Computed values

Crystal, Space group, Case, experimental value, Theory, Calculated energy gap [eV]
Cs2MgMnF6, P4/mmm, -, -, PBEsol+DMFT, 7.41
(10-10) trigonal potassium bismuth sulfide KBiS₂ surface, P-3m1, 7.0 Å thick film, "bulk KBiS2 (R-3m): band gap 1.55 eV (powder, diffuse reflectance)", r2SCAN, 2.06
orthorhombic KHS, Cmcm, -, -, WC, 3.03
monoclinic ordered PtS₁.₅Se₀.₅, C2/m, "ultrathin sheet, layer number N = 1", -, HSEsol, 2.30